Computed values

HSE06 predicts that silver aluminium diselenide (Ama2) (at the lattice parameters of AgGaSe2) has a computed E_g^dir of 0.535 eV. In the lab, unstrained AgAlSe2 (I-42d) shows a band gap of 2.5 eV. M06-2X gives CuAl2PSe2 (I-4m2) a computed E_g^dir of 4.681 eV. GW (G₀W₀@HSE06) predicts that CuAu-I ordered As2GaIn (P-4m2) has a computed E_g^dir of 0.871 eV and a median optical transition energy of 4.584 eV. Experimentally, Ga0.5In0.5As (alloy, F-43m) has a band gap of 0.72 eV (polycrystal, 300 K, direct, n = 5e16 to 2.5e18 cm-3, photoconductivity). evGW0@PBEsol predicts that Mg2Se3Te2Zn3 (R3m) (under an applied pressure of 1 GPa) has a computed E_g^dir of 1.686 eV. TASK gives selenious anhydride (Pmc21) a computed E_g^dir of 5.022 eV. HSE06 predicts that CdMg4SeTe4 (Imm2) has a computed E_g^dir of 2.648 eV and a direction-averaged hole mass m_h (harmonic mean) of 0.480 m₀. TPSSh predicts that Ba5OSb2Se (P4/mmm) (at the lattice parameters of Ba5Bi2OSe) has a computed E_g^dir of 1.136 eV and a median optical transition energy of 4.116 eV. B3LYP predicts that silicon(IV) oxide (P1) has a computed E_g^dir of 7.819 eV. When SiO2 (P42/mnm) is measured, the optical gap is 8.75 eV (single crystal, 290 K, optical absorption threshold). HSE06 predicts that BrFPb (Cmcm) (relaxed from Cmcm) has a computed E_g^dir of 3.782 eV. r2SCAN+D3(BJ) predicts that Cl2HY (P63/mmc) (+0.5% [1-100] uniaxial strain) has a computed E_g^dir of 4.674 eV. HSE06 gives BBaF5 (Pmn21) (+1.5% biaxial strain parallel to (001), zero out-of-plane strain) a computed E_g^dir of 9.674 eV. HSE06 gives Al4As2CdP2S (Pm) (+1.5% biaxial strain parallel to (001), zero out-of-plane strain) a computed E_g^dir of 2.397 eV, an E_strain of 5.540 meV per atom and an average in-plane stress (σ_xx + σ_yy)/2 (tensile > 0) of 2.680 GPa.